Calculations on Tl4C2SeS5 (space group C2) with GGA-PBEsol yield a hole eff. mass (directional harmonic avg.) of 1.171 m0. With r²SCAN, we obtain for intermetallic Ru5CoAl6 (space group Cmmm) an electronic density of states near the Fermi level (within about 0.4 eV) of 0.689 states/eV per atom. Calculations on intermetallic MnFeCo3Ni3 (space group Cccm) (-1% isotropic strain within the (001) plane) with HSE yield a calculated bandgap energy of 0.00 eV. Calculations on Ca2LaAg2In7 (space group R-3m) with r2SCAN-L (remark: doubtful: it includes the strain energy of another functional's geometry) yield a heat of formation of -0.34 eV per atom. Calculations on InSb4Se7 (space group P-3m1) with rev-vdW-DF2 yield a heat of formation of -0.29 eV per atom. With HSE03, we obtain for In4PbGe3Te4 (space group Pm) (+1.5% biaxial strain in the (001) plane) a calculated bandgap energy of 0.00 eV. With GGA-PBEsol, we obtain for YGe2TaO8 (space group I-4m2) (+1.5% uniaxial strain along [001]) (remark: doubtful) a hole eff. mass (directional harmonic avg.) of 2.705 m0. With SevenNet-0 (machine-learned potential), we obtain for intermetallic Ni3AgCu2Au2 (space group R3m) a heat of formation of 0.11 eV per atom. Calculations on KNi2Sb2P2 (space group Immm) (+3% shear strain between [010] and [001]) with r²SCAN yield an average nearest-neighbor distance ⟨dNN⟩ of 2.463 Å, a minimum first-shell coordination distance d_min of Sb of 2.508 Å and a longest Sb–neighbour distance in the first coordination sphere of 2.601 Å. Calculations on CdHgSi2P4 (space group I-4) with HISS yield a calculated bandgap energy of 2.27 eV. Calculations on MgZrCoIn (space group F-43m) with r²SCAN yield a c44 of 69.37 GPa, a polycrystalline Poisson's ratio ν (Hill average) of 0.301, a longitudinal wave velocity of the polycrystalline aggregate of 5.069 km s⁻¹, a speed of sound (shear waves, polycrystal) of 2.702 km s⁻¹ and a θD^el of 349.9 K. Calculations on the rubidium chromium sulfide RbCr5S8 (space group C2/m) with AM05 yield a maximum site-projected spin moment of 3.066 μ_B. With MS0, we obtain for CuAlSTe (space group P1) a conduction-band effective mass of 0.26 m0. With SG4, we obtain for SrBi2S4 (space group Cmcm) (remark: doubtful: it includes the strain energy of another functional's geometry) a total energy with respect to the R3m structure of -212.0 meV/atom. With r²SCAN, we obtain for δ-VPO5 (+2% [001] uniaxial strain) a V/N of 12.8 A^3/atom. Measurements on unstrained VPO5 (Pnma) find a volume of 11.87 Å³/atom (diffraction). With PET-OMat-S (machine-learned potential), we obtain for the indium tin oxide InSnO3 (space group P-31m) (-0.8% isotropic strain within the (0001) plane) a total energy per atom referenced to zero strain of 1.081 meV/atom and an average in-plane stress (tensile positive) of -1.225 GPa. Calculations on Sc4As3S (space group Cmmm) with SevenNet-l3i5 (machine-learned potential) (remark: without LO-TO splitting) yield a highest Γ-point phonon frequency of 239 cm^-1. Calculations on the magnesium tin mercury telluride Mg2Sn2HgTe5 (space group Cm) with PET-OMAD-S (machine-learned potential) yield a bulk modulus of 47 GPa. Calculations on C2H6Se6 (space group P2_1/c) (-0.5% [010] uniaxial strain) with HSE06+D3 yield a longest C–neighbour distance in the first coordination sphere of 1.461 Å and an avg. transverse strain εT of 0.280 %. With GGA-PBEsol, we obtain for intermetallic EuAu (space group Cmcm) (+1.6% isotropic strain within the (001) plane) a cell parameter a of 4.085 Å, a b-axis lattice constant of 11.28 Å, a c-axis lattice parameter of 4.516 Å, a calculated density of 11.14 g cm⁻³, an average nearest-neighbor distance ⟨dNN⟩ of 3.011 Å and a minimum first-shell coordination distance d_min of Au of 2.907 Å. Calculations on intermetallic Hf5Ir4Co (space group P4/mmm) with DFT-LDA (remark: not the ground state) yield an electronic density of states near the Fermi level (within about 0.2 eV) of 0.858 states/eV per atom and a maximum site-projected spin moment of 0.000 μ_B. Calculations on ScPO4 (space group P6_222) with GW (G0W0@HSE06) yield a calculated bandgap energy of 8.19 eV. In the lab, ScPO4 (I41/amd) shows a band gap of 7.2 eV. Calculations on Mg2Pb2SnSe5 (space group I4/mmm) with PET-OMAD-S (machine-learned potential) yield a lowest ω_opt(Γ) (< 0 if imaginary) of 18.39 cm^-1. With PBEsol+D3, we obtain for C18H16S2 (space group P2_1/c) (remark: doubtful) a hole eff. mass (directional harmonic avg.) of 2.921 m0.